According to HSE06, tetragonal BiRbFr₂H₂F₄ (space group I4/mmm, No. 139) has a max. Γ phonon freq. (computed cell) of 1239 cm⁻¹.
According to LDA, cubic Y₃MgN (space group Pm-3m, No. 221) (remark: without LO-TO splitting) has a highest optical phonon frequency at Γ of 370 cm⁻¹.
According to vdW-DF2, tetragonal PtRh₅ (space group P4/mmm, No. 123) has an average DOS within approximately ±0.4 eV of the Fermi level of 1.772 states/eV per atom.
At the PBEsol level, orthorhombic Pt₃CoO₆ (space group Cmmm, No. 65) (P = 2 GPa) (remark: not the ground state) shows a magnetic moment of 0.30 Bohr magnetons per atom.
According to PBEsol+SOC, hexagonal Ni₅Pt (space group P-6m2, No. 187) has an average DOS within approximately ±0.2 eV of the Fermi level of 2.018 states/eV per atom, a maximum site-projected spin moment of 0.690 μB and a maximum absolute site-resolved orbital moment m_orb of 0.064 μB.
According to r²SCAN, ZrV3Ru4 (space group P4/mmm) has an average DOS within approximately ±0.2 eV of the Fermi level of 0.647 states/eV per atom, a spin polarization around the Fermi energy of 43.46 % and a maximum site-projected spin moment of 1.758 μB.
At the r2SCAN+D3(BJ)-ATM level, Mg2Zn2SeTe3 (space group Cm) (on the lattice of Mg2Zn2STe3) shows a mean high-frequency relative permittivity of 6.047 and a directionally averaged long-wavelength refractive index of 2.459.
Measurements on unstrained BaZrO3 (cubic perovskite, Pm-3m) find a highest zone-centre phonon of 516 cm⁻¹ (single crystal, infrared reflectivity with Kramers-Kronig analysis). According to r2SCAN+D3(BJ)-ATM, tetragonal barium zirconate (BaZrO₃) (space group I4/mcm, No. 140) (+4.5% shear, axes [110] and [001]) (remark: without LO-TO splitting) has a highest optical phonon frequency at Γ of 802 cm⁻¹.
At the GFN1-xTB (tight binding) level, rhombohedral GaAl₃As₃Bi (space group R3m, No. 160) shows a G_VRH of 12.53 GPa, a VRH Young's modulus of 34.59 GPa, a c11 of 70.35 GPa, a c12 of 44.39 GPa, a c13 of 39.91 GPa and a c33 of 53.14 GPa.
At the MACE-MPA-0 (machine-learned potential) level, tetragonal Zn₄RuTi₃ (space group P4/mmm, No. 123) shows a bulk elastic modulus of 103 GPa.
Measurements on LiBO2 (P21/c) find a volume of 9.26 Å³/atom (diffraction). According to MACE-MPA-0+D3(BJ) (machine-learned potential), monoclinic lithium metaborate (LiBO₂) (space group C2/c, No. 15) has an average volume per atom of 9.7 Å3/atom.
According to r²SCAN, monoclinic Cd₅MgS₆ (space group Cm, No. 8) has a lowest Γ-point phonon frequency excluding acoustic modes (imaginary reported as negative) of 43.77 cm⁻¹, a mean high-frequency relative permittivity of 5.116 and a directionally averaged long-wavelength refractive index of 2.262.
According to SevenNet-0 (machine-learned potential), LaAgSi2 (space group Cmcm) has a formation energy per atom of -0.58 eV per atom.
According to r²SCAN, cubic Zn₂AgZr (space group Fm-3m, No. 225) has a lowest Γ-point phonon frequency excluding acoustic modes (imaginary reported as negative) of 125.5 cm⁻¹.
According to PBEsol, B2 RuV (remark: without LO-TO splitting) has a highest optical phonon frequency at Γ of 87 cm⁻¹.
According to PET-OMat-S+D3(BJ) (machine-learned potential), InSbS3 (space group Cmc21) (remark: without LO-TO splitting) has a highest optical phonon frequency at Γ of 315 cm⁻¹.